In1 P1, (10-10)-oriented film, t ≈ 10 Å, outermost P atoms replaced with Sb | DFT-PBE | work function 4.76 eV
monoclinic Ge4 S1 Se1 Sn2 Te4 (Pm, monoclinic) | PBE0 (remark: doubtful: it includes the strain energy of another functional's geometry) | energy relative to the composition-weighted average of SnGe2SeTe2 and SnGe2STe2 in their P3m1 forms 0.504 meV atom⁻¹
rhombohedral Pb1 Se1 Sn1 Te1(11-20) slab (R3m, rhombohedral), 8.8 Å thick layer | DFT-r2SCAN | ionization potential 4.72 eV
alpha-SnO, isolated sheet, 3 layers thick | DFT (LDA) | ionization potential 4.59 eV [experiment: SnO (P4/nmm): ionisation energy = 4.65 eV (film, p-type, measured in air, photoelectron spectroscopy in air)]
alpha-V2O5 (Pmmn, orthorhombic), neutral vacant O site (2-fold site), supercell of 28 atoms | DFT (LDA) (remark: doubtful: the moment doesn't fit the electron count, so bands are partly filled on this k-mesh) | total spin magnetic moment of the cell 1.875 μB | largest local magnetic moment (spin contribution) 0.558 μB
Sb2As2Se3Te3 (Cm), neutral Sb vacancy (site 1 of 2), 30-atom cell | PBE+D3(BJ) | average outward displacement of the defect's nearest neighbors -0.145 Å | largest displacement of a host atom 0.323 Å
hexagonal As1 Fe3 Pt3 Sb2 (P-6, hexagonal) | DFT-r2SCAN (remark: doubtful: it includes the strain energy of another functional's geometry) | formation energy 0.08 eV per atom
zinc-blende AlP (F-43m, cubic), P-site S, on 1 of 16 sublattice sites | PW91 | ΔE_sub 0.37 eV
β1-NiZn, neutral vacant Zn site, supercell of 32 atoms | r2SCAN+rVV10 | electronic density of states near the Fermi level (within about 0.4 eV) 0.382 states/eV per atom
γ-TaNO(100) slab, 12.4 Å thick layer | DFT-PBEsol | EA 4.74 eV
orthorhombic As1 O2 Rb1 (Pbcm, orthorhombic) | DFT-r2SCAN | atomic volume 19.9 Å^3/atom [experiment: volume = 19.13 Å³/atom (diffraction)]
Hg2ZnTe3 (Imm2), (010) surface, 20.0 Å film | DFT-PBEsol (remark: doubtful: it includes the strain energy of another functional's geometry) | specific surface energy 0.28 J/m2
WHfSe4 (Cm), sheet, 2 layers | r2SCAN+D3(BJ) | electronic density of states near the Fermi level (within about 0.2 eV) 0.460 states/eV per atom
monoclinic As8 B5 Sc3 (Pm, monoclinic) | DFT-r2SCAN | electronic density of states near the Fermi level (within about 0.4 eV) 0.248 states/eV per atom
trigonal C1 Nb2 (P-3m1, trigonal), C-site S, 11.1% S doping | DFT-PBE | electronic density of states near the Fermi level (within about 0.4 eV) 0.495 states/eV per atom
tetragonal Se1 Sr2 Te1 (P4/mmm, tetragonal) | PET-OMAD-S (machine-learned potential) | atomic volume 33.1 Å^3/atom
orthorhombic Hf1 O8 Zr3 (Pmm2, orthorhombic), neutral vacant O site (site 6 of 6), supercell of 24 atoms | DFT-PBE | calculated largest Eg near the Fermi energy 2.528 eV | calculated energy gap between occupied and unoccupied states 1.038 eV
tetragonal Ga2 Ta3 (P4/mbm, tetragonal), Ga-site Al, on 1 of 12 sublattice sites | optB88-vdW (remark: doubtful: it includes the strain energy of another functional's geometry) | ΔE_sub 0.04 eV
trirutile-type MgTa2O6(001) slab, 9.2 Å thick layer | HSE06@PBE | calculated direct band gap 4.595 eV [experiment: MgTa2O6 (P42/mnm): optical gap = 4.28 eV (at an unstated temperature, from the absorption edge in transmission, on a single crystal)]
rhombohedral In2 P1 Sb1(11-20) slab (R-3m, rhombohedral), 7.9 Å thick layer | DFT-PBEsol | average distance from each atom to its closest neighbor 2.716 Å | slab thickness between the outermost nuclei 6.036 Å | shortest interatomic distance 2.592 Å
BAs (P63/mmc), sheet, 1 layer | DFT-HSE06 | calculated band gap Eg 1.19 eV [experiment: bulk BAs (zincblende, F-43m): band gap = 1.82 eV]
monoclinic Ge5 P6 Si1 (Cm, monoclinic), isolated sheet, 1-layer-thick film | PBE0@PBE | calculated direct band gap 3.199 eV
trigonal Al1 Ga2 Sb3(11-20) slab (P3m1, trigonal), 4.4 Å thick layer | DFT-r2SCAN | calculated band gap Eg 1.36 eV
hexagonal Cu1 S2 Ta1 (P6_3mc, hexagonal), Ta-site Zr, on 1 of 8 sublattice sites | MACE-MPA-0 (machine-learned potential) | ΔE_sub -0.94 eV